First-principles data

Sc5AlN6 (P31m)
functional: PET-OMat-S (machine-learned potential)
formation energy: -1.7 eV per atom

ZrS2 (P21/c), (001) surface plane, 6.2 Å film
functional: PET-OMat-S (machine-learned potential)
surface energy: 0.4 J/m²

ordered In0.5Ga0.5N (P3m1), (11-20) surface plane, 8.4 Å film
functional: PBE+D3(BJ)
electron affinity: 4.6 eV

Ca6SnGeO2 (P4/mmm)
functional: DFT-PBEsol
bulk modulus: 62 GPa

NbWS3Se (P3m1), neutral Se_S defect (site 1 of 3), 24-atom cell
functional: GFN1-xTB (tight binding)
density of states within about 0.4 eV of the Fermi level: 0.541 states/eV per atom

zincblende GaN (F-43m), (110) surface plane, 8.1 Å film
functional: DFT-PBE
ionization potential: 5.8 eV
experiment: GaN (P63mc): ionisation energy = 7.5 eV (p-type; sum of electron affinity and band gap)

ordered WS1.75Se0.25 (P3m1), neutral V_W defect (site 1 of 4), 48-atom cell
functional: DFT-PBE
largest spin moment on one atom: 0.000 μB

Ga2Al3P2As3 (Cm)
functional: PBE+D3
remark: doubtful: it includes the strain energy of another functional's geometry
formation energy: -0.5 eV per atom

Ta5Ge3 (Fmmm), neutral Ta vacancy (4-fold site), 32-atom cell
functional: r2SCAN+rVV10
density of states within about 0.4 eV of the Fermi level: 0.346 states/eV per atom

ordered CsBr0.25Cl0.75 (Im-3m)
functional: DFT-PBEsol
mean electron effective mass: 0.32 electron masses

SnSi11 (P-4m2), neutral V_Si defect (site 6 of 6), 24-atom cell
functional: DFT-PBEsol
mean outward shift of the defect site's first shell of neighbours: -0.158 Å
largest shift of a host atom: 1.024 Å

Bi2Sb2STeSe4 (Pm), sheet, 2 layers
functional: HSE06@PBE
calculated band gap: 0.6 eV

hexagonal GeO2, (0001) surface plane, 7.6 Å film
functional: HSE06@PBE
ionization potential: 9.6 eV

SrFe2As2 (I4/mmm), neutral Fe vacancy, 25-atom cell, from the pure elements
functional: DFT-PBEsol
formation energy: 0.5 eV

RuCuAl4 (R-3m)
functional: vdW-DF2
remark: doubtful: it includes the strain energy of another functional's geometry
formation energy: -0.3 eV per atom

ordered Si0.5Ge0.5 (P1), neutral O_i defect, 32-atom cell, Si-rich
functional: DFT-PBE
remark: doubtful: it includes the strain energy of another functional's geometry
formation energy: -2.7 eV

ordered In0.75Ga0.25Se0.75S0.25 (Pm), 2D slab, 1 layer
functional: SevenNet-l3i5+D3(BJ) (machine-learned potential)
cleavage energy: 0.3 J/m²

Li3Cd3Ag6Sn4 (Cm)
functional: rSCAN
remark: doubtful: it includes the strain energy of another functional's geometry
energy of mixing from Li3Ag3Sn2 and Cd3Ag3Sn2 in the Pmm2 structure: -33.14 meV/atom

tetragonal spinel NiCr2O4
functional: DFT (LDA)
density of states within about 0.4 eV of the Fermi level: 0.564 states/eV per atom
spin polarisation near the Fermi level: 93.18 %
largest spin moment on one atom: 2.567 μB
experiment: NiCr2O4 (Fddd): ordered moment = 1.83 μB (for Ni, 2 K, neutron powder diffraction)

Pt2Si (P31m), neutral Pt_Si defect (site 2 of 2), 27-atom cell, Si-rich
functional: PET-OMAD-S (machine-learned potential)
formation energy: 4.3 eV

H6AlO4Cl (C2/c), Se substituting for Cl, 1 in 4
functional: RPBE
remark: doubtful: it includes the strain energy of another functional's geometry
substitution energy: 3.0 eV

cubic PdSe2, (110) surface plane, 8.8 Å film
functional: PET-MAD-S 1.6 (machine-learned potential)
surface energy: 0.6 J/m²

TaMoN2 (P-6m2), neutral Mo_Ta defect, 36-atom cell, from the pure elements
functional: DFT-PBEsol
formation energy: 1.2 eV

inverse Heusler Mn2RuSi, (110) surface plane, 8.1 Å film
functional: DFT-PBEsol
remark: doubtful
surface energy: 2.9 J/m²